Sr2ZnMoO6 (I4/m): calculated and measured properties

Band gap. Measurements give 2.7 eV (powder, diffuse reflectance). Calculations give 2.51 eV with r2SCAN meta-GGA, 2.20 eV with LDA (VWN), 2.15 eV with DFT-LDA, 4.16 eV with HSE06@PBE, 2.33 eV with WC, 2.27 eV with DFT (PBE), 3.96 eV with an optimally tuned hybrid with spin-orbit coupling, 3.98 eV with GW (G0W0@r2SCAN), 3.65 eV with HSE06 hybrid DFT, 4.23 eV with HSE12, 3.40 eV with r2SCANh, 2.19 eV with DFT (PBEsol), 4.25 eV with DD-r2SCANH with spin-orbit coupling and 2.47 eV with r2SCAN+rVV10.

Lattice constant c. In the lab it is 7.986 Å (diffraction). Calculations give 8.003 Å with HSE06 hybrid DFT, 8.019 Å with r2SCAN meta-GGA and 8.012 Å with DFT (PBEsol).

Lattice constant a. In the lab it is 5.587 Å (diffraction). Calculations give 5.562 Å with r2SCAN meta-GGA, 5.563 Å with HSE06 hybrid DFT and 5.543 Å with DFT (PBEsol).